Simulation summary

crystal; symmetry; system; method; remark; result; measured
barium magnesium zinc germanide Ba2MgZnGe2; C2/m; -; DFT-PBEsol; -; average volume per atom 28 Å^3/atom; -
silver tetracyanoborate; P-43m; -; PET-MAD-S 1.6 (machine-learned potential); -; average volume per atom 19 Å^3/atom; -
Hf2ZrRhAu2Al3; Amm2; neutral Hf-on-Au antisite, 36-atom cell, from the pure elements; DFT-HSE06; doubtful: it includes the strain energy of another functional's geometry; defect formation enthalpy ΔHf 3.7 eV; -
indium gallium arsenide InGaAs2; -; (110)-oriented film, about 8 Å thick, with antimony in place of the outermost arsenic; DFT-PBEsol; -; electron affinity (EA) 3.9 eV; -
In3Al3PAs5; P1; -; TASK; -; "calculated width of the largest electronic gap close to EF 1.968 eV; calculated energy separation between the highest filled and lowest empty states 1.968 eV"; -
tin zinc oxide Sn2ZnO3; Pmn21; nanosheet, 2L; r2SCAN+D3(BJ); -; electron effective mass m* 0.57 m_e; -
CuAlSSe; Ama2; -; PET-MAD-S 1.6 (machine-learned potential); -; "modulus of rigidity (Hill average) 28.76 GPa; Young's modulus (Voigt–Reuss–Hill average) 76.06 GPa; highest Γ-point phonon frequency of the simulation cell 450.8 cm-1; Poisson's ratio (Hill) 0.322; longitudinal sound velocity vl (polycrystalline) 5.111 km/s; shear sound speed (polycrystalline) 2.619 km/s"; -
FePd3Cu intermetallic; Cmcm; -; WC; -; magnetic moment per atom 0.8 Bohr magnetons per atom; -
Hf2PdNi3Al2 intermetallic; P-4m2; Fe_Ni (site 2 of 3), 1/12 substitution; DFT-r2SCAN; -; substitution energy 0.9 eV; -
AlBN2(100); P-4m2; 9.8 Å thick film; LAK; -; electron affinity (EA) 3.0 eV; -
chromium indium sulfide Cr2InS4; I41/amd; -; DFT-r2SCAN; -; "lattice constant a 7.343 angstrom; length of lattice vector c 10.38 angstrom"; -
bismuth orthotantalate; P-1; Fe_Ta (site 1 of 2), 1/4 substitution; DFT-HSE06; -; "calculated width of the largest electronic gap close to EF 1.565 eV; calculated energy separation between the highest filled and lowest empty states 1.565 eV; total magnetization of the cell 3 μB; maximum local spin moment 2.575 μB"; undoped BiTaO4 (P-1): band gap 2.77 eV (powder, UV-visible diffuse reflectance)
CsRb2I3Br6; C2/m; -; DFT-PBEsol; -; electron effective mass m* 0.74 m_e; -
Ga7AlTe4Se4; P3m1; neutral Se-on-Ga antisite (site 6 of 7), 48-atom cell; r2SCAN+D3(BJ); -; "total magnetization of the cell 1 μB; maximum local spin moment 0.165 μB"; -
Ge11C; C2; Al_Ge (site 6 of 6), 1/22 substitution; N12; doubtful: it includes the strain energy of another functional's geometry; substitution energy 0.0 eV; -
magnesium zinc oxide MgZnO2; I-42d; Li_Zn, 25% Li doping, +0.75% biaxial strain in the (001) plane; DFT-PBEsol; -; "lattice constant a 4.576 angstrom; length of lattice vector c 8.981 angstrom; average nearest-neighbor distance at the 4-coordinate dopant site 1.987 angstrom; volume change per atom -0.997 %"; -